Simulation summary

orthorhombic Co3Ir [Pmm2]
functional: DFT (PBE)
mean atomic volume: 11.9 Å³/atom

tetragonal CNNbTa [I-4m2]
functional: DFT (PBEsol)
mean atomic volume: 10.7 Å³/atom

orthorhombic AsClGa2 [Pmn2_1]
functional: DFT (PBEsol)
mean atomic volume: 21.0 Å³/atom

orthorhombic O5Ta2 [Cmmm]
functional: DFT (r2SCAN)
mean atomic volume: 13.8 Å³/atom
experimental value: O5Ta2 (Pmmm): volume 12.73 Å³/atom (diffraction)

orthorhombic Cd3SeTe2 [Imm2]
functional: DFT (PBEsol)
mean atomic volume: 31.8 Å³/atom

tetragonal Pb2Rh [I4/mcm]
functional: DFT (PBEsol)
mean atomic volume: 21.6 Å³/atom
experimental value: volume 21.64 Å³/atom (diffraction)

rhombohedral GeI2Y2 [R-3m]
functional: MACE-MPA-0+D3(BJ) (machine-learned potential)
mean atomic volume: 31.4 Å³/atom

m-GaTe
functional: PBE+D3(BJ)
mean atomic volume: 29.6 Å³/atom
experimental value: volume 29.94 Å³/atom (diffraction)

trigonal Hf3Se8Zr [P-3m1]
functional: MACE-MPA-0+D3(BJ) (machine-learned potential)
mean atomic volume: 24.1 Å³/atom

hcp Ni
functional: DFT (PBEsol)
mean atomic volume: 10.4 Å³/atom
experimental value: Ni (Fm-3m): volume 10.94 Å³/atom (293 K, diffraction)

orthorhombic TaW [Cmmm]
functional: DFT (PBEsol)
mean atomic volume: 16.5 Å³/atom

monoclinic NbO8Sc2Ta [P2]
functional: DFT (PBEsol)
mean atomic volume: 11.6 Å³/atom